Calculated properties

Crystal  Symmetry  Case  experiment  Theory  Remark  Result
ZrHfB2O  R3m  -  -  PBEsol  -  resistivity of a square wire of width 8 nm at 300 K 25.5 μΩ-cm
SnI2  Pnma  -  SnI2 (C2/m): density 5.28 g/cm³ (298 K)  optB88-vdW  -  theoretical density 5.09 g/cm³
SnP2S6  C2  -  -  r2SCAN+rVV10  -  minimum optical phonon frequency at q = 0 12 1/cm; wavenumber of the highest vibrational mode at the Brillouin zone center with TO–LO splitting 605 1/cm
ScIr2P2  P-3m1  -  -  r²SCAN  -  formation enthalpy -1.00 eV atom⁻¹
Ir2Y5  C2/c  -  -  r²SCAN  -  theoretical band gap 0.00 eV
SrBi2Sb  P4/mmm  -  -  PBEsol  -  volume 30.0 A^3/atom
Ba2BrF2  P4mm  -  -  optB86b-vdW  -  volume 28.9 A^3/atom
ordered Cs0.25Li0.75Cl  I-4m2  -  -  r²SCAN  -  net magnetic moment μ 0.00 μ_B/atom
Ni2Ti2ZrSc  Pmc21  -  -  r2SCAN, for the best-conducting or the mean polarisation  above a zero of ε1 at 0.50 eV that is too damped to count  energy ħω_pl of the lowest plasma resonance (highest-conductivity or mean polarisation) 14.92 eV
TiSCl  Pmmn  -  -  r2SCAN, for the best-conducting or the mean polarisation  -  energy ħω_pl of the lowest plasma resonance (highest-conductivity or mean polarisation) 1.85 eV
Au3K2RbAs2  R-3m  -  -  r2SCAN's bands fitted to HSE06's (with spin-orbit coupling)  -  band gap (+) or band overlap (−) of the band structure used, in HSE06 with SOC 1.17 eV
LiHgAlF6  P-31c  -  -  r²SCAN  -  theoretical minimum direct band gap 3.75 eV
ZnIr2Ti  Fm-3m  element: Zn  -  PBEsol, harmonic  -  DFT-PBEsol per-axis ⟨u²⟩^(1/2) of Zn at T = 298 K 0.067 Å
VCsTeO6  P41  -  -  r²SCAN  -  total (electronic + ionic) dielectric constant 22.7
CsAgPb3  I-4m2  -  -  LDA  -  theoretical band gap 0.00 eV
MoVRbO6  P1  -  -  r²SCAN  -  volume 14.7 A^3/atom
SnPO3F  Cc  -  -  PBEsol  -  theoretical minimum direct band gap 3.96 eV
TiBaN2  P4/nmm  -  -  HSE06  -  theoretical minimum direct band gap 1.97 eV
SbAsO4  P21/m  -  volume 14.65 Å³/atom (diffraction)  PBEsol  -  volume 15.0 A^3/atom
ordered Cs0.5Li0.5Cl  P4/nmm  -  -  r2SCAN+rVV10  -  total (electronic + ionic) dielectric constant 6.6
Rb2Te7  P4/m  -  -  r2SCAN+rVV10  -  formation enthalpy -0.37 eV atom⁻¹
GaHf2NbO8  I-4  -  -  r²SCAN  -  theoretical minimum direct band gap 3.73 eV
NbS3-I  -  -  band gap 1.0 eV (photoconduction edge)  r2SCAN+D4  -  theoretical band gap 0.50 eV
InAuMg  F-43m  -  -  the learned potential PET-MAD, at its own relaxed structure and not DFT's  -  V0 (MLIP-relaxed structure) 22.44 A^3/atom; E_f (MLIP energies, MLIP-relaxed geometries) -0.425 eV atom⁻¹; MLIP energy above competing phases (MLIP-relaxed structures) 3 meV atom⁻¹
Cd5Mg2CaLi2  P4/mmm  -  -  PBEsol  -  formation enthalpy -0.22 eV atom⁻¹
AuRbF2  R-3m  -  -  HSE06  -  theoretical minimum direct band gap 5.39 eV
UBi2O6  P-3m1  -  -  r²SCAN  -  volume 13.9 A^3/atom
K4HgC16  P-3m1  wavelength: 633, thickness: 10  -  PBEsol, from the optical spectrum  -  intraband plasma frequency 3.26 eV
SnBi12O20  I23  -  -  r²SCAN  -  electron density-of-states effective mass 1.50 m_0; electron effective mass in the lightest direction 0.72 m_0; largest principal value of the conduction-band effective mass tensor 0.72 m_0; splitting between the lowest and next conduction bands at the conduction band minimum 0.00 eV; hole density-of-states effective mass 2.54 m_0; lowest hole effective mass in any crystal direction 1.35 m_0
CuKO2  Cmcm  -  -  r²SCAN  -  net magnetic moment μ 0.00 μ_B/atom
SnBaTl2Se4  I-42m  -  -  r²SCAN  -  ε_inf 7.54; lowest optic-mode frequency ω_opt,min 22 1/cm; wavenumber of the highest vibrational mode at the Brillouin zone center with TO–LO splitting 227 1/cm; barium vibration frequency with the remaining atoms frozen 79 1/cm
Ag3NaS2  Fd-3m  -  -  HSE06  -  theoretical band gap 1.95 eV